When Cs2CuBeF6 in P21/m is calculated with a learned potential, on a structure that the potential relaxed and DFT didn't, the V_MLIP (MLIP-relaxed geometry, not DFT-relaxed) is 18.89 Å3/atom, the energy of formation ΔE_f from a machine-learned interatomic potential at the geometry optimized with that potential rather than DFT is -2.830 eV/atom and the ΔE_MLIP vs. competing phases (MLIP-relaxed, not DFT-relaxed) is 64 meV per atom.
When KLaCuO2(CO3) in #100 is calculated with DFT (r2SCAN), the net magnetization is 0.00 Bohr magnetons per atom.
When NaLi2Zn3P3 in #160 is calculated with DFT (r2SCAN), the formation energy with respect to competing phases is 64 meV per atom.
When CsKSr2Cl6 in Immm is calculated with r²SCAN+rVV10, the formation energy with respect to competing phases is 46 meV per atom.
We ran DFT (PBE) on LiSi in #88 and found that its volume is 15.7 Å3/atom. In experiments on it, the volume is 15.70 Å³/atom (293 K, diffraction).
When SrMgP2Se6 in P-31c is calculated with HSEsol, the volume is 26.7 Å3/atom.
We ran r²SCAN+rVV10 on ScBeSiH in P3m1 and found that its theoretical density is 3.01 g/cm³, its E_coh is 4.36 eV/atom and its density of states at the Fermi level is 0.018 per eV per atom.
When NaMnTe2 in #152 is calculated with DFT (r2SCAN), the volume is 28.1 Å3/atom.